When tetragonal MoNi2Ga [P4/mmm] is calculated with DFT (LDA), the volume is 11.9 Å³/atom.

We ran DFT-PBEsol on In7AlAs8 [Amm2] and found that its volume is 27.5 Å³/atom.

When AuInSTe [R3m] is calculated with PET-OMat-S (machine-learned potential), the volume is 30.2 Å³/atom.

When tetragonal KCu4As3 [P4/mmm] is calculated with PET-OMat-S (machine-learned potential), the volume is 19.3 Å³/atom.

We ran rMS-RPBEl on A15 Nb3Ir and found that its volume is 16.9 Å³/atom. In experiments on it, the volume is 16.92 Å³/atom (diffraction).

We ran SevenNet-l3i5 (machine-learned potential) on Ti4Mn3Pd [P4/mmm] (-1.6% uniaxial strain along [110]) and found that its volume is 13.9 Å³/atom.

We ran DFT-PBEsol on tetragonal PdNiInSn [P4mm] and found that its volume is 17.3 Å³/atom.

We ran GFN1-xTB (tight binding) on Sn8Ge7Si [P3m1] and found that its volume is 28.5 Å³/atom.